DFT results

crystal  symmetry  case  functional  result  experiment
In2SeS  P-6m2  -  PET-MAD-S 1.6+D3(BJ) (machine-learned potential)  elastic constant C44 9.87 GPa  -
Pb2AlNbO6  P4/mmm  -  SevenNet-l3i5 (machine-learned potential)  bulk modulus 165 GPa  -
Zr2FeNi3  R-3m  -  PET-OMat-S (machine-learned potential)  shear modulus (Hill average) 58.58 GPa; Young's modulus (Hill average) 152.3 GPa; elastic constant C11 192.5 GPa; elastic constant C12 64.98 GPa; elastic constant C13 99.96 GPa; elastic constant C33 254.4 GPa  -
orthorhombic SiSe2  -  -1.5% (100) biaxial strain  r2SCAN+D3(BJ)  volume 27.4 Å³/atom  unstrained SiSe2 (Ibam): volume 28.28 Å³/atom (diffraction)